| compound | symmetry | case | experiment | method | remark | result |
|---|---|---|---|---|---|---|
| MoHfP2 | P-3m1 | - | - | SCAN | - | density of states within about 0.2 eV of the Fermi level 0.373 states/eV per atom |
| CuAlO2 (cuprous aluminate) | R3m | under 4.5 GPa | CuAlO2 (R-3m) at ambient pressure: volume = 10.04 Å³/atom (diffraction) | PET-OMat-S (machine-learned potential) | - | volume 9.6 Å³/atom |
| marcasite-type OsAs2 | - | - | - | DFT-PBEsol | - | hole mass (harmonic mean over directions) 1.113 m_e |
| Bi2Te3 (bismuth(III) telluride) | R-3m | (0001)-plane biaxial strain: +0.8% | unstrained Bi2Te3 (R-3m): volume = 33.87 Å³/atom (diffraction) | DFT (LDA) | - | volume 33.4 Å³/atom |
| vanadium dioxide(B) | - | -3% strain applied along the [100] axis | - | DFT (LDA) | - | net magnetic moment 0.32 μB/atom |
| ferroelectric orthorhombic hafnia | - | (001)-plane biaxial strain: +0.75% | unstrained HfO2 (monoclinic, P21/c): smallest direct gap = 5.61 eV (powder, 300 K, diffuse reflectance) | DFT-HSE06 | - | calculated smallest direct gap 6.237 eV |
| Co2PdNi4 | R-3m | - | - | PET-OMat-S (machine-learned potential) | without LO-TO splitting | highest zone-center phonon frequency 290 cm-1 |
| BaSrNb2O6 | Fm-3m | - | - | MACE-MPA-0 (machine-learned potential) | - | bulk modulus 163 GPa |
| BiVC2 | P63mc | -1.2% biaxial strain in the (0001) plane | - | PBE+D3(BJ) | without LO-TO splitting | highest zone-center phonon frequency 734 cm-1 |
| TaSbO5 | I4mm | - | - | optB88-vdW | - | lowest optical phonon at the zone centre (negative if imaginary) -163.5 cm⁻¹ |
| TiNbSi4 | F222 | - | - | DFT (LDA) | - | formation energy -0.65 eV/atom |
| Ga4P2AsSb | Cm | - | - | GFN1-xTB (tight binding) | without LO-TO splitting | highest zone-center phonon frequency 318 cm-1 |